DFT results

Ni4SiGe3 (Pm, No. 6), -2% strain applied along the [010] axis | r²SCAN | volume: 12.9 Å³ per atom
Lu4PdGe8 (Pmm2, No. 25), under an applied pressure of 5 GPa | CHGNet 0.3.0 (machine-learned potential) | volume: 18.9 Å³ per atom
VNbCN (P3m1, No. 156), under biaxial strain of +1.5% in the (11-20) plane | PBE | volume: 10.1 Å³ per atom
Y2Se2HI (Pmm2), -1.5% biaxial strain in the (010) plane | PET-MAD-S 1.6 (machine-learned potential) | volume: 24.2 Å³ per atom
MgTi2O4 (Fd-3m, No. 227) | r²SCAN | volume: 10.8 Å³ per atom
TiTaRuCo (P4mm), +2% biaxial strain in the (110) plane | MACE-MPA-0 (machine-learned potential) | volume: 14.7 Å³ per atom
TiBiRu2O6 (R3, No. 146) | PBE | volume: 12.1 Å³ per atom
W2Mo2GeSi7 (P4mm), +1.2% biaxial strain in the (001) plane | r²SCAN | volume: 13.9 Å³ per atom
MgLa6Zn (P4/mmm, No. 123) | r²SCAN | volume: 32.1 Å³ per atom
Y2ScAlN4 (R3m, No. 160) | PBEsol | volume: 12.0 Å³ per atom
thallium pertechnetate (TlTcO4) (I4_1/a, No. 88) | SevenNet-0 (machine-learned potential) | volume: 19.4 Å³ per atom
MgTe (P63/mmc), at 2 GPa | PET-OMAD-S (machine-learned potential) | volume: 29.8 Å³ per atom; vs measured: MgTe (P63mc) at ambient pressure: volume 32.42 Å³/atom (diffraction)